DFT results

Within GGA-PBEsol, Ba2LaNbO6 (space group C2/m) is found to have a calculated smallest valence-to-conduction band gap at the same k-point of 3.145 eV.

WMo3S8 (space group Imm2) (+0.5% biaxial strain in the (010) plane) was studied in PBE+D3(BJ), where its calculated smallest valence-to-conduction band gap at the same k-point equals 1.511 eV.

Within HSE06@PBE, Si2GeO6 (space group C2) (-0.5% uniaxial strain along [010]) is found to have a calculated smallest valence-to-conduction band gap at the same k-point of 6.774 eV.

ScAlN2 (space group P4/mmm) was studied in HSE, where its calculated smallest valence-to-conduction band gap at the same k-point equals 1.859 eV.

When Al0.75Ga0.25N (alloy, wurtzite, P63mc) is measured, the band gap is 5.25 eV (film, 300 K, deep-UV photoluminescence). Within LAK, Al3GaN4 (space group Pm) is found to have a calculated smallest valence-to-conduction band gap at the same k-point of 4.391 eV.

Within PBE0, In2Ga4AlP7 (space group Imm2) is found to have a calculated smallest valence-to-conduction band gap at the same k-point of 2.786 eV.

Within PBE0@PBE, Bi2Sb2Se3Te3 (space group Pm) is found to have a calculated smallest valence-to-conduction band gap at the same k-point of 0.739 eV.

Within GFN1-xTB (tight binding), GeSi5N8 (space group Pm) (-3% biaxial strain in the (010) plane) is found to have a calculated smallest valence-to-conduction band gap at the same k-point of 4.719 eV.

In the lab, unstrained NiAs2 (β, rammelsbergite, marcasite type, Pnnm) shows a band gap of 0.05 eV (ceramic, thermal gap, approximate, from data at 400-500 K, resistivity vs temperature). nickel diarsenide (space group C2/c) (+2% uniaxial strain along [001]) was studied in GW (G₀W₀@PBE) (remark: doubtful: the step to a band edge, which was taken from another method's bands, may not hold here), where its calculated smallest valence-to-conduction band gap at the same k-point equals 0.496 eV.

Within mBJ, HfSi3O8 (space group C2) is found to have a calculated smallest valence-to-conduction band gap at the same k-point of 8.098 eV.

alpha-caesium lead iodide was studied in HSE06@PBE, where its calculated smallest valence-to-conduction band gap at the same k-point equals 1.961 eV.

Within GGA-PBE, SnGeSeTe (space group P4mm) is found to have a calculated smallest valence-to-conduction band gap at the same k-point of 0.406 eV.

WMoO6 (space group P2_1/m) (+1% biaxial strain in the (001) plane) was studied in PBE0@PBE, where its calculated smallest valence-to-conduction band gap at the same k-point equals 4.386 eV.

Experimentally, CaTiO3 (orthorhombic perovskite, Pnma) has a smallest direct gap of 3.5 eV (Gamma-Gamma, approximate). Within HSE, cubic CaTiO3 (space group Pm-3m) is found to have a calculated smallest valence-to-conduction band gap at the same k-point of 3.881 eV.

Y3TaO7 (space group C2221) was studied in r²SCAN0, where its calculated smallest valence-to-conduction band gap at the same k-point equals 6.432 eV.

As measured, MgZn2O3 (alloy, P63mc) has a band gap of 3.99 eV (film, optical transmission). MgZn2O3 (space group C2) was studied in GGA-PBE, where its calculated smallest valence-to-conduction band gap at the same k-point equals 1.456 eV.